Calculated properties

Sc2InAl3Cd3O12 [Cm]
functional: DFT (PBEsol)
heat of formation: -2.42 eV per atom

MoTe$_2$ [P2$_1$/m, monoclinic], -1.6% (001) biaxial strain
functional: PBE+D3(BJ)
density of states within about 0.4 eV of the Fermi energy: 0.357 states/eV per atom
strain energy: 6.032 meV per atom
mean in-plane stress σ$_∥$ (positive = tensile): -2.316 GPa

ordered In$_{0.5}$Ga$_{0.5}$S [P-6m2, hexagonal], +1.5% (0001) biaxial strain
functional: r²SCAN+D3(BJ)
calculated lowest direct bandgap: 1.170 eV

Ge [Ia-3]
functional: DFT (PBE)
atomic volume: 22.0 Å³/atom
experiment: Ge (Fd-3m): volume = 22.63 Å³/atom (diffraction)

AgCu$_2$In [P4/mmm, tetragonal]
functional: DFT (PBE)
volumetric mass density: 9.122 g cm⁻³
average nearest-neighbor distance: 2.764 angstrom
lattice parameter a: 4.227 angstrom
unit-cell edge length c: 3.563 angstrom
⟨d⟩ from the In site to its 12 NNs: 2.839 angstrom

rock salt LaP, +1.5% (001) biaxial strain
functional: PBE+D3(BJ)
strain energy: 7.213 meV per atom
mean in-plane stress σ$_∥$ (positive = tensile): 2.767 GPa

In$_3$GaAl$_2$N$_6$ [P3m1, trigonal], +2.4% (11-20) biaxial strain
functional: DFT (PBEsol)
calculated electronic band gap: 0.27 eV

GaBP$_2$ [P3m1, trigonal], +1.6% (0001) biaxial strain
functional: GLLB-SC
hole effective mass m$_h$* harmonically averaged over directions: 0.333 m₀

α-SnO [P4/nmm, tetragonal]
functional: r²SCAN+D3(BJ)-ATM
remark: without LO-TO splitting
top zone-centre optical mode: 477 cm^-1

Ti2N2FBr, sheet
functional: DFT (PBEsol)
remark: without LO-TO splitting
top zone-centre optical mode: 643 cm^-1

Sn$_2$Ge$_5$Se$_7$ [C2/m, monoclinic], uniaxial strain ε = -1% along [001]
functional: DFT (PBEsol)
lattice parameter a: 17.49 angstrom
unit-cell parameter b: 4.021 angstrom
unit-cell edge length c: 9.797 angstrom
volumetric mass density: 5.999 g cm⁻³
average nearest-neighbor distance: 2.754 angstrom
shortest Ge–neighbor distance in the first coordination shell: 2.703 angstrom

TiNbCrN3 [Imm2]
functional: TPSS
net spin moment: 0.35 Bohr magnetons per atom

Ba$_2$YInSe$_5$ [Cmc2$_1$, orthorhombic], -0.5% (001) biaxial strain
functional: PET-MAD-S 1.6 (machine-learned potential)
atomic volume: 30.2 Å³/atom
experiment: unstrained Ba2YInSe5 (Cmc21): volume = 29.37 Å³/atom (153 K, diffraction)

EuCo$_8$P$_5$ [Pmmn, orthorhombic]
functional: PBE+U
lattice parameter a: 3.538 angstrom
unit-cell parameter b: 10.49 angstrom
unit-cell edge length c: 9.259 angstrom

NaLiH2 [P4/mmm], -2% biaxial strain in the (001) plane
functional: PET-OMAD-S+D3(BJ) (machine-learned potential)
strain energy: 2.309 meV per atom
mean in-plane stress σ$_∥$ (positive = tensile): -1.937 GPa

AlB2-type WB2 [P6/mmm]
functional: DFT (PBEsol)
density of states within about 0.4 eV of the Fermi energy: 0.437 states/eV per atom

Pb$_3$Ti$_2$SnO$_9$ [Pm, monoclinic], +2% (001) biaxial strain, out-of-plane dimension fixed
functional: DFT (PBEsol)
remark: doubtful
effective mass of electrons: 7.67 m₀

Rb2TaNbO6 [Fm-3m]
functional: hybrid DFT (HSE06)
calculated lowest direct bandgap: 2.974 eV

NaBr [Fm-3m, cubic], using the NaCl cell parameters
functional: GW (G0W0@PBE)
calculated lowest direct bandgap: 7.197 eV
experiment: unstrained NaBr (NaCl structure, Fm-3m): band gap = 7.5 eV (approximate value)

AlB2-type MgB$_2$ [P6/mmm, hexagonal]
functional: DFT (PBEsol)
density of states within about 0.2 eV of the Fermi energy: 0.232 states/eV per atom
average electron speed at the Fermi level: 8.436 10⁵ m/s
G$_{VRH}$: 129.2 GPa
Young's modulus (Voigt–Reuss–Hill average): 302.5 GPa
elastic tensor component C$_{11}$: 446.2 GPa
elastic tensor component C$_{12}$: 58.45 GPa
experiment: shear modulus = 115.6 GPa (polycrystal, 295 K, resonant ultrasound spectroscopy), Young's modulus = 272.5 GPa (ceramic, resonant ultrasound spectroscopy)

ScCuMn$_2$S$_4$ [P4/mmm, tetragonal]
functional: SCAN
remark: doubtful
atomic volume: 17.9 Å³/atom

zinc blende GaBi [F-43m, cubic], -1% (110) biaxial strain
functional: DFT (r2SCAN)
calculated electronic band gap: 0.00 eV

AlBi3In2 [#156]
functional: PET-MAD-S 1.6 (machine-learned potential)
remark: without LO-TO splitting
top zone-centre optical mode: 280 cm^-1

pyrite-type RuS$_2$, +0.75% (001) biaxial strain
functional: DFT (PBEsol)
atomic volume: 14.6 Å³/atom
experiment: unstrained RuS2 (Pa-3): volume = 14.72 Å³/atom (diffraction)

RbScTiO$_4$ [I4mm, tetragonal]
functional: DFT (PBEsol)
calculated electronic band gap: 2.02 eV

LaOBiTe2 [P4/nmm]
functional: r²SCAN+rVV10
calculated electronic band gap: 0.68 eV

ZrAl [P4/mmm], +0.8% uniaxial strain along [001]
functional: DFT (r2SCAN)
density of states within about 0.2 eV of the Fermi energy: 0.676 states/eV per atom
average electron speed at the Fermi level: 5.284 10⁵ m/s
strain energy: 0.471 meV per atom
longitudinal stress in uniaxial tension (+) or compression (−): 0.758 GPa

CsPt$_2$Se$_3$ [R-3m, rhombohedral], -1% (10-10) biaxial strain
functional: DFT-LDA
calculated electronic band gap: 0.85 eV

Al$_3$PAs$_2$ [Imm2, orthorhombic]
functional: PBE+D3
hole effective mass m$_h$* harmonically averaged over directions: 0.273 m₀
G$_{VRH}$: 42.68 GPa
Young's modulus (Voigt–Reuss–Hill average): 107.7 GPa
Hill-averaged Poisson ratio: 0.262
H$_V$ (empirical estimate): 6.444 GPa

MnAl$_2$B$_6$ [R-3m, rhombohedral]
functional: DFT (PBE)
atomic volume: 8.1 Å³/atom

V$_2$W$_2$CN$_3$ [Pmm2, orthorhombic], -1% (001) biaxial strain
functional: optB88-vdW
atomic volume: 9.5 Å³/atom

Ru4GeSi [P-6m2], at 6 GPa
functional: DFT (PBE)
calculated electronic band gap: 0.00 eV